{"formula": "ordered HgS₀.₅Te₀.₅", "sg": "P4̄m2, No. 115", "case": "-1% biaxial strain in the (001) plane", "xc": "r²SCAN", "lattice constant a [Å]": 4.389, "lattice constant c [Å]": 6.315, "density [g/cm³]": 7.656, "mean distance to the nearest neighbour [Å]": 2.657, "shortest distance from S to its first shell of neighbours [Å]": 2.607, "longest distance from S to its first shell of neighbours [Å]": 2.607}
{"formula": "BiTeCl", "sg": "P63mc", "xc": "LDA", "theoretical smallest direct gap [eV]": 0.958, "measured": "band gap 0.77 eV (an absorption edge that doping may raise slightly, at 5 K, by infrared transmission, on thin flakes)"}
{"formula": "ZnPb₂O₃", "sg": "P4/nmm, No. 129", "xc": "r²SCAN", "theoretical band gap [eV]": 0.91}
{"formula": "indium antimonate", "sg": "P3₁21, No. 152", "xc": "GGA-PBEsol", "volume [Å³ per atom]": 16.6}
{"formula": "ordered In₀.₅Ga₀.₅Se", "case": "freestanding sheet", "xc": "HSEsol", "theoretical band gap [eV]": 2.26}
{"formula": "ordered Si₁.₅Ge₁.₅N₄", "sg": "Pm, No. 6", "xc": "MACE-MPA-0+D3(BJ) (machine-learned potential)", "volume [Å³ per atom]": 11.4}
{"formula": "GeBiSbS₄", "sg": "R3m, No. 160", "xc": "LDA", "energy of formation [eV per atom]": -0.31}
{"formula": "Sn₂SSeTe₂", "sg": "C2/m, No. 12", "xc": "SevenNet-0 (machine-learned potential)", "bulk modulus [GPa]": 21}
{"formula": "ordered Zr₀.₅Ti₀.₅S₂", "sg": "P4̄m2, No. 115", "xc": "GGA-PBE", "energy of formation [eV per atom]": -1.13}
{"formula": "IrCo₂Ni", "sg": "P3m1, No. 156", "xc": "PET-OMat-S (machine-learned potential)", "volume [Å³ per atom]": 12.1}
{"formula": "FePdSi4", "sg": "R-3m", "case": "-2.25% biaxial strain in the (0001) plane, other dimensions held", "xc": "r²SCAN", "density of states within about 0.2 eV of the Fermi level [states/eV per atom]": 0.278, "energy relative to the unstrained cell [meV/atom]": 18.76, "mean in-plane stress, positive in tension [GPa]": -9.925}
{"formula": "manganous chloride", "sg": "C2/m, No. 12", "xc": "rev-vdW-DF2", "density [g/cm³]": 3.146, "mean distance to the nearest neighbour [Å]": 2.522, "lattice constant a [Å]": 6.307, "lattice constant b [Å]": 3.648, "lattice constant c [Å]": 5.774, "β of the conventional cell [°]": 90.18, "measured": "MnCl2 (C19, R-3m): density 2.977 g/cm³"}
{"formula": "CsRbZrCl₆", "sg": "F4̄3m, No. 216", "case": "-1.6% uniaxial strain along [110]", "xc": "GGA-PBE", "theoretical smallest direct gap [eV]": 3.660}
{"formula": "HfTi₂VO₈", "sg": "P2, No. 3", "case": "+2% uniaxial strain along [010]", "xc": "PET-OMat-S (machine-learned potential)", "energy relative to the unstrained cell [meV/atom]": 2.185, "uniaxial stress, positive in tension [GPa]": 2.896}
{"formula": "Pb₂SnTiO₆", "sg": "Fm3̄m, No. 225", "case": "-0.75% biaxial strain in the (001) plane", "xc": "r2SCAN+SOC", "hole mass (harmonic mean over directions) [m_e]": 0.528, "energy relative to the unstrained cell [meV/atom]": 1.502, "mean in-plane stress, positive in tension [GPa]": -2.535}
{"formula": "ordered In₀.₇₅Al₀.₂₅N", "sg": "Pmm2, No. 25", "xc": "PET-OMAD-S+D3(BJ) (machine-learned potential)", "elastic Debye temperature [K]": 426.7}
{"formula": "indium monoiodide", "sg": "Fm3̄m, No. 225", "xc": "r²SCAN", "energy relative to the Cmcm structure [meV/atom]": 35.75}
{"formula": "Sn5Bi3", "sg": "R3m", "xc": "LAK", "density of states within about 0.2 eV of the Fermi level [states/eV per atom]": 0.440}
{"formula": "pyrite-type ZnSe2", "sg": "Pa-3", "case": "-3% uniaxial strain along [110]", "xc": "HSE06@PBE", "theoretical band gap [eV]": 1.46}
{"formula": "TaNb₅C₆", "sg": "P6̄, No. 174", "case": "on the lattice of TaNb5N6", "xc": "r²SCAN", "mean distance to the nearest neighbour [Å]": 2.124, "mean distance from the C site to its 5 nearest neighbours [Å]": 2.145}
{"formula": "Fe₂MnNi₅", "sg": "Pmmm, No. 47", "xc": "SevenNet-0 (machine-learned potential)", "bulk modulus [GPa]": 143}
{"formula": "Cs2V2OF10", "sg": "P2/c", "xc": "PBE+U", "net moment [μB per atom]": 0.00}
{"formula": "InGa₂AlSe₆", "sg": "R3, No. 146", "xc": "GGA-PBEsol", "volume [Å³ per atom]": 22.0}
{"formula": "Ti₂IrPtSi₄", "sg": "Pm, No. 6", "case": "+0.5% uniaxial strain along [010]", "xc": "GGA-PBE", "density of states within about 0.2 eV of the Fermi level [states/eV per atom]": 0.465, "energy relative to the unstrained cell [meV/atom]": 0.163, "uniaxial stress, positive in tension [GPa]": 0.606}